Calculations on AlTaO<sub>4</sub> (space group I4<sub>1</sub>md, no. 109) with MACE-MPA-0 (machine-learned potential) yield a heat of formation of -3.07 eV atom⁻¹. With r²SCAN+SOC, we obtain for MoNbPd<sub>4</sub> (space group Pmmm, no. 47) a heat of formation of -0.26 eV atom⁻¹. Calculations on AsSBr (space group P-1, no. 2) (at 2 GPa) with r²SCAN+D3(BJ) (remark: doubtful: it relaxed to a cell whose proportions differ from the given one's by over 8%) yield a V/N of 23.3 A^3/atom. Calculations on Li<sub>2</sub>Mg<sub>2</sub>InGaO<sub>6</sub> (space group C2, no. 5) with MACE-MPA-0 (machine-learned potential) yield a lowest zone-centre optic mode frequency (negative when imaginary) of 150.1 cm-1. Calculations on Nb<sub>4</sub>Cu<sub>3</sub> (space group P6/mmm, no. 191) with GGA-PBEsol yield a V/N of 14.9 A^3/atom. Calculations on Al<sub>4</sub>PAsSb<sub>2</sub> (space group P3m1, no. 156) with PET-OMat-S (machine-learned potential) yield a heat of formation of -0.29 eV atom⁻¹. Calculations on InBNAs (space group Amm2, no. 38) with rev-vdW-DF2 yield a bulk modulus B<sub>0</sub> of 68 GPa. With LDA, we obtain for Hf<sub>2</sub>PdAg (space group Fm-3m, no. 225) a heat of formation of -0.31 eV atom⁻¹. Calculations on In<sub>3</sub>N<sub>2</sub>P (space group P3m1, no. 156) (+3% uniaxial strain along [11-20]) with HISS yield a V/N of 18.3 A^3/atom. In the lab, ZnSiP2 (chalcopyrite, I-42d) shows a band gap of 2.1 eV (earlier experiments on single crystals). With DD-RSH-CAM, we obtain for chalcopyrite ZnSiP<sub>2</sub> (+1.5% biaxial strain in the (001) plane) a computed bandgap of 1.80 eV. With GGA-PBEsol, we obtain for BiMoN<sub>3</sub> (space group Cmcm, no. 63) (-1% biaxial strain in the (001) plane) (remark: without LO-TO splitting) a highest Γ-point phonon frequency of 866 cm-1. Calculations on LuZrTi<sub>2</sub>P<sub>2</sub> (space group I4mm, no. 107) (+1.5% biaxial strain in the (001) plane) with OFR2 yield an electronic density of states near the Fermi level (within about 0.2 eV) of 0.757 states/eV per atom, an energy difference ΔE with respect to the unstrained lattice of 6.288 meV atom⁻¹ and an average in-plane stress (tensile positive) of 3.909 GPa. Calculations on TiNbGaAl (space group Pmmm, no. 47) (+2% biaxial strain in the (100) plane) with GGA-PBEsol yield an electronic density of states near the Fermi level (within about 0.2 eV) of 0.517 states/eV per atom, an avg. Fermi velocity v<sub>F</sub> of 5.171 10⁵ m/s, an energy difference ΔE with respect to the unstrained lattice of 4.178 meV atom⁻¹ and an average in-plane stress (tensile positive) of 2.408 GPa. With LDA, we obtain for NaAlSe<sub>2</sub> (space group C2/c, no. 15) (+1.6% biaxial strain in the (001) plane) a computed minimum direct band gap of 2.352 eV. Calculations on CdHg4Te5 (space group R3m) with r²SCAN+D4 yield a V/N of 35.0 A^3/atom. Calculations on K2LaBiSe4 (space group P2/m) with GGA-PBEsol yield a G<sub>VRH</sub> of 20.06 GPa, a VRH Young's modulus of 50.49 GPa, a highest zone-center phonon frequency of the computed cell of 167.1 cm-1, a ν<sub>H</sub> of 0.259, a polycrystalline longitudinal sound velocity of 3.496 km/s and a transverse wave speed c<sub>T</sub> in a polycrystalline solid of 1.995 km/s. With GGA-PBEsol, we obtain for GaAl2As3 (space group Immm) (remark: without LO-TO splitting) a highest Γ-point phonon frequency of 244 cm-1. With HISS, we obtain for TiCoAl (space group I4mm, no. 107) (remark: without LO-TO splitting) a highest Γ-point phonon frequency of 385 cm-1. With r²SCAN, we obtain for LaPdGa<sub>2</sub>Si (space group Imm2, no. 44) a unit-cell edge length a of 4.223 Å, a lattice constant b of 4.246 Å, a unit-cell parameter c of 10.59 Å, a density of 7.221 g/cm3 and an average distance from each atom to its closest neighbor of 2.646 Å. Measurements on CdO (cubic, Fm-3m) find a density of 8.238 g/cm³ (300 K, X-ray cell volume). Calculations on CdO (space group R3m, no. 160) with r²SCAN yield a density of 6.539 g/cm3, an average distance from each atom to its closest neighbor of 2.194 Å, a unit-cell edge length a of 3.608 Å, a unit-cell parameter c of 34.71 Å and an average distance from the Cd site to its 4 nearest neighbors of 2.196 Å. With r²SCAN, we obtain for Ca<sub>3</sub>CoO<sub>6</sub> (space group C2/m, no. 12) a net spin moment of 0.30 μB/atom. Calculations on RhIn<sub>2</sub> (space group Cmc2<sub>1</sub>, no. 36) (-3% uniaxial strain along [001]) with HSE yield a lowest zone-centre optic mode frequency (negative when imaginary) of 31.33 cm-1. Calculations on Ag<sub>5</sub>Sn (space group R32, no. 155) (+3.6% biaxial strain in the (10-10) plane) with HSE yield a lowest zone-centre optic mode frequency (negative when imaginary) of 41.63 cm-1. With DD-RSH-CAM, we obtain for BeAg2GeTe3Se (space group P1, #1) (+3% biaxial strain in the (001) plane, other dimensions held) a computed minimum direct band gap of 1.283 eV. Experiment gives unstrained MoTe2 (P63/mmc) a smallest direct gap of 1.06 eV (spectroscopic ellipsometry). With GW (G₀W₀@PBEsol), we obtain for 2H-MoTe<sub>2</sub> (space group P6<sub>3</sub>/mmc, no. 194) (+3% shear strain between [1-100] and [0001]) a computed minimum direct band gap of 1.274 eV. Calculations on HfRuPdGa (space group I-4m2) with GGA-PBEsol yield a V/N of 15.3 A^3/atom. With r²SCAN, we obtain for MgIn<sub>2</sub>S<sub>4</sub> (space group P-42m, no. 111) a mean clamped-ion dielectric constant of 4.901, a long-wavelength refractive index n<sub>∞</sub> averaged over polarisation directions of 2.214 and a Δn (n<sub>e</sub> − n<sub>o</sub>) of -0.082. With r²SCAN, we obtain for Ag<sub>2</sub>TeBr<sub>4</sub>I<sub>2</sub> (space group I4/m, no. 87) a V/N of 35.5 A^3/atom. Calculations on PdAu<sub>2</sub>Zn<sub>2</sub> (space group R-3m, no. 166) with HSE yield an elastic modulus C<sub>33</sub> of 171.9 GPa, an elastic modulus C<sub>44</sub> of 53.04 GPa, a ν<sub>H</sub> of 0.349, a polycrystalline longitudinal sound velocity of 3.785 km/s, a transverse wave speed c<sub>T</sub> in a polycrystalline solid of 1.825 km/s and a Debye temperature from elastic constants of 244.2 K. With GGA-PBEsol, we obtain for ZrPtCoZn (space group I-4m2) (remark: without LO-TO splitting) a highest Γ-point phonon frequency of 212 cm-1. Calculations on Ti2W3C5 (space group Amm2) with HSE yield a computed bandgap of 0.00 eV. With GGA-PBEsol, we obtain for Cu<sub>6</sub>SnTeSe<sub>4</sub>S<sub>4</sub> (space group Imm2, no. 44) an electronic density of states near the Fermi level (within about 0.4 eV) of 0.374 states/eV per atom.